Simulation summary

With LAK, we obtain for BaF2 (P63/mmc) (remark: doubtful: it includes the strain energy of another functional's geometry) an E − E_fluorite of 92.05 meV atom⁻¹.

With PBEsol, we obtain for CsScTe2 (R-3m) a lowest zone-center optical phonon frequency (negative if imaginary) of 55.38 cm^-1, a κ_l,avg (300 K) of 2.049 W m⁻¹ K⁻¹, a lattice thermal conductivity κ_⊥ (normal to c) at room temperature of 2.144 W m⁻¹ K⁻¹, a lattice thermal conductivity in the c direction at room temperature of 1.859 W m⁻¹ K⁻¹ and a lattice thermal conductivity (κ_xx + κ_yy + κ_zz)/3 at room temperature with one isotope per element of 2.061 W m⁻¹ K⁻¹.

Calculations on CuZn2Mg3 (Cmmm, #65) (constrained to the Mg3Au2Cu lattice) with HSE06 yield a calculated bandgap energy of 0.00 eV.

With r2SCAN, we obtain for MgP4 (P21/c) a cell volume per atom of 19.6 Å^3/atom. In experiments on it, the volume is 19.46 Å³/atom (diffraction).

Calculations on HgNa2Cs2As2 (R-3m, #166) with LDA (VWN) yield a calculated E_g^dir of 0.515 eV.

With r2SCAN, we obtain for PbKCsF6 (P3m1, #156) a calculated bandgap energy of 4.37 eV.

Calculations on IrCsS2 (P-3m1, #164) with PBEsol yield a stiffness matrix element C13 of 38.95 GPa, a stiffness matrix element C33 of 126.8 GPa, a stiffness matrix element C44 of 31.73 GPa, a Poisson's ratio ν_H in the Hill approximation of 0.270, a speed of sound (longitudinal, polycrystalline) of 4.273 km/s and a v_t (polycrystal) of 2.397 km/s.

Calculations on RbHS (rubidium hydrosulfide) (Cmcm, #63) (biaxial ε_∥ = -2%, (001) plane) with r2SCAN yield a static dielectric constant κ of 5.6.

With HSE06, we obtain for Rh6WMo (P-6m2, #187) a calculated bandgap energy of 0.00 eV.

Calculations on Nb2Si3C5 (P3m1) with HSE06 (remark: without LO-TO splitting) yield a highest phonon wavenumber at q = 0 (without LO–TO splitting) of 823 cm^-1.

With PBEsol, we obtain for ScBr2I (Cmcm, #63) a conduction-band effective mass of 0.77 m_e.

Calculations on CuIrZn4 (I4/mmm, #139) with PBEsol yield a cell volume per atom of 16.1 Å^3/atom.

Calculations on InB3N3As (P3m1, #156) with HSE06 (remark: doubtful: it relaxed to a cell whose proportions differ from the given one's by over 8%) yield a density of electronic states g(E) within roughly 0.2 eV on either side of the Fermi level of 0.080 states/eV per atom.

Calculations on PdPtSn2S8 (P-1) with PBEsol yield a harmonic mean of the directional hole effective masses of 0.616 m_e.

With r2SCAN, we obtain for IrCdNaH6 (F-43m, #216) a conduction-band effective mass of 0.57 m_e.

Calculations on YZr3 (P-6m2) with r2SCAN+SOC yield a formation energy per atom of 0.07 eV atom⁻¹.